First-principles data

Sn4CuTi(101) surface (space group P4/mcc, #124), 8.4 Å film by optPBE-vdW -> electronic DOS in a window of about ±0.2 eV centered on the Fermi energy 0.774 states/eV per atom
NbTi4Ge3(101) surface (space group I4/mcm, #140), 9.0 Å film by HSE -> electronic DOS in a window of about ±0.2 eV centered on the Fermi energy 0.543 states/eV per atom
Pb7S3Se4 (space group C2/m, #12), N atom occupying a S lattice site (site 2 of 2), 1 in 9 by GGA-PBEsol -> calculated E_gap (HOMO-LUMO) 0.000 eV
SnGa2CdO6(001) surface (space group C2/c, #15), 11.1 Å film by GGA-PBEsol -> γ_surf 1.10 J/m^2
Heusler ScPd2Al (space group Fm-3m), (110) surface, 8.9 Å film by mBEEF (remark: doubtful) -> electronic DOS in a window of about ±0.2 eV centered on the Fermi energy 0.532 states/eV per atom
Mo3Zn2O8 (space group P63mc, #186) by GGA-PBEsol (remark: doubtful: this method may have relaxed the cell to another structure than the given one) -> lattice parameter a 5.736 Å, unit-cell edge length c 10.41 Å; vs experiment: a = 5.784 Å (hexagonal layered Mo3O8 type, powder XRD)
InScYN3 (space group Pmmn, #59) by GGA-PBEsol -> conduction-band effective mass 0.38 m_e
Fe5Pt6Ni (space group Cmmm) by GGA-PBEsol -> electronic DOS in a window of about ±0.4 eV centered on the Fermi energy 0.873 states/eV per atom, spin polarization P close to the Fermi level -34.52 %, highest spin magnetic moment among all atomic sites 3.034 μB
CsCl-type NpAs (space group Pm-3m), (110) surface, 14.6 Å film by r²SCAN -> calculated band gap 0.00 eV
Co8Ti (space group I4/mmm, #139), neutral antisite Ti on the Co sublattice (next to 10 Co and 2 Ti), 27-atom cell, Ti-rich by MACE-MPA-0 (machine-learned potential) -> E_f -0.58 eV
NaAgN2O4 (space group Fdd2) by PET-OMAD-S+D3(BJ) (machine-learned potential) (remark: doubtful: it relaxed to a cell whose proportions differ from the given one's by over 8%) -> volume per atom 13.0 Å^3/atom; vs experiment: volume 14.39 Å³/atom (diffraction)
CaAl2S4 (space group I422), K substituting for Ca, 1 in 4 by GGA-PBEsol -> substitution energy 3.05 eV
CoMo2Ti3 (space group P4/mmm, #123) by r²SCAN -> volume per atom 14.9 Å^3/atom
GaLiO2(110) surface (space group I-42d, #122), 6.3 Å film by r²SCAN+D3(BJ)-ATM -> calculated smallest direct gap 3.312 eV; vs experiment: bulk GaLiO2 (orthorhombic, Pna21): band gap 5.6 eV
Co3Ni4Al7 (space group Pm), neutral Co vacancy (site 2 of 3), 28-atom cell by DFT-LDA -> electronic DOS in a window of about ±0.4 eV centered on the Fermi energy 0.529 states/eV per atom
HfTe3 (space group P21/m, #11), Ta atom occupying a Hf lattice site, 1 in 8 by r²SCAN+rVV10 -> substitution energy 1.53 eV
Ta3HfC4 (space group I4/mmm, #139) by DFT-LDA -> electronic DOS in a window of about ±0.4 eV centered on the Fermi energy 0.293 states/eV per atom
CuRh2Sr3 (space group R-3c, #167), neutral interstitial Rh, 24-atom cell, from the pure elements by DFT-LDA (remark: doubtful: it includes the strain energy of another functional's geometry) -> E_f 0.82 eV
CuUPO(100) surface (space group P4/nmm, #129), 7.4 Å film by r²SCAN -> work function 3.70 eV
W2NbVO10 (space group P4mm, #99), neutral O vacancy (next to 1 Nb and 1 W), 28-atom cell by PBEsol+DMFT -> largest local d moment surviving at long times in the paramagnet 0.937 μB, maximum short-time (τ = 0) d-shell moment 1.622 μB
NbFeF6 (space group Fm-3m, #225), neutral Fe vacancy, 32-atom cell by MS-B86bl -> electronic DOS in a window of about ±0.4 eV centered on the Fermi energy 0.323 states/eV per atom, spin polarization P close to the Fermi level -99.91 %, net spin magnetic moment per cell 10 μB, highest spin magnetic moment among all atomic sites 3.743 μB
Co3NiAl3 (space group R3m), Ru substituting for Co (site 1 of 3), 16.7% Ru by PBEsol+DMFT -> largest local d moment surviving at long times in the paramagnet 0.773 μB, maximum short-time (τ = 0) d-shell moment 1.567 μB
Sr2Si3 (space group Cmcm) by GGA-PBEsol -> ΔE_f -0.45 eV atom⁻¹
MnO2 (space group I4/m), (110) surface, 20.6 Å film by HSE (remark: not the ground state) -> average nearest-neighbour interatomic distance 1.860 Å, height difference between the highest and lowest nuclei in the film 19.78 Å, min. internuclear distance 1.800 Å
ZnAgPd3 (space group C2/m, #12), Cd atom occupying an Ag lattice site, 1 in 6 by HSE (remark: doubtful: the cells may differ in a second way, such as a distortion that only some of them made, so their differences needn't come from the stated change) -> electronic DOS in a window of about ±0.4 eV centered on the Fermi energy 0.239 states/eV per atom
Cs2PoI6 (space group Fm-3m), (111) surface, 6.8 Å film by r²SCAN -> γ_surf 0.06 J/m^2
NiPt2Mg (space group P4/mmm, #123), neutral antisite Ni on the Mg sublattice, 32-atom cell by r²SCAN -> avg. 1NN radial relaxation around the defect (+ outward, − inward) -0.045 Å, max. displacement of host atoms 0.050 Å
AlAg2(001) surface (space group C2/c, #15), 6.9 Å film by HSE -> work function 4.64 eV
RhZn (space group Pm-3m), (110) surface, 6.3 Å film by r²SCAN -> γ_surf 1.92 J/m^2
Mo4S2Se3Te3 (space group P1, #1), Sb atom occupying a Te lattice site (site 2 of 3), 1 in 6 by r²SCAN+D3(BJ) -> substitution energy 1.20 eV
K2FrF3 (space group P-3m1, #164) by HSE12s -> bulk modulus 31 GPa
VLaOSe2(010) surface (space group C2/m, #12), 7.8 Å film by GGA-PBEsol -> γ_surf 0.88 J/m^2